Calculated properties

According to r²SCAN+U, O₈P₂SnV (P2₁/m, #11) has an elastic constant (C46) of 5.7 GPa.
According to r²SCAN+U, Li₂MnO₁₂P₄ (Pnma, #62) has a volume of 12 Å³/atom. When Li2MnO12P4 (Pnma) is measured, the volume is 11.62 Å³/atom (296 K, diffraction).
At the r²SCAN+rVV10 level, I₁₂NpSe₂ (R-3m, #166) shows a net magnetic moment of 0.2 μB/atom.
According to r²SCAN, Sb₂Si₂Tm₅ (Cmce, #64) has an elastic constant (C11) of 156 GPa, an elastic constant (C12) of 37.5 GPa, an elastic constant (C13) of 37.9 GPa, an elastic constant (C22) of 139 GPa, an elastic constant (C23) of 20.6 GPa and an elastic constant (C33) of 138 GPa.